Computed values

Calculations on Co2PtNi3 [P3m1, no. 156] (-1.2% (0001) biaxial strain) with WC yield a cell volume per atom of 11.4 Å³ per atom.
Calculations on Fr9Bi2Sb [Immm, no. 71] with PET-MAD-S 1.6 (machine-learned potential) (remark: doubtful: it relaxed to a cell whose proportions differ from the given one's by over 8%) yield a cell volume per atom of 59.5 Å³ per atom.
With DFT (PBEsol), we obtain for Ti3Cu4SiGe [P-62c, no. 190] a cell volume per atom of 13.6 Å³ per atom.
Calculations on Al2CuAgO4 [P-6m2, no. 187] with MACE-MPA-0 (machine-learned potential) yield a cell volume per atom of 10.9 Å³ per atom.
With r2SCAN+SOC, we obtain for Sc8Ge4TeSe3 [R-3m, no. 166] a cell volume per atom of 21.6 Å³ per atom.
Calculations on C14H8Fe2N6O4S4 [P-1, no. 2] (under an applied pressure of 2 GPa) with r2SCAN+D3(BJ) yield a cell volume per atom of 11.2 Å³ per atom. Measurements on C14H8Fe2N6O4S4 (P-1) at ambient pressure find a volume of 12.81 Å³/atom (273 K, diffraction).
Calculations on B5AlN4P2 [R3, no. 146] (+1% (0001) biaxial strain) with rSCAN yield a cell volume per atom of 9.0 Å³ per atom.
Calculations on Se2S [P1] (-2.4% biaxial strain in the (001) plane) with r2SCAN+rVV10 yield a cell volume per atom of 28.4 Å³ per atom.
Calculations on V4TiC5 [R-3m, no. 166] (under an applied pressure of 3 GPa) with PET-MAD-S 1.6 (machine-learned potential) yield a cell volume per atom of 9.1 Å³ per atom.
Calculations on In4GaP3As2 [Imm2, no. 44] (-1% (001) biaxial strain) with DFT (PBEsol) yield a cell volume per atom of 25.0 Å³ per atom.
Calculations on TlSe-type InGaSe2 (under an applied pressure of 0.5 GPa) with PET-MAD-S 1.6 (machine-learned potential) yield a cell volume per atom of 25.7 Å³ per atom.
With DFT-LDA, we obtain for NiCd3 [Pm-3m, no. 221] a cell volume per atom of 16.3 Å³ per atom.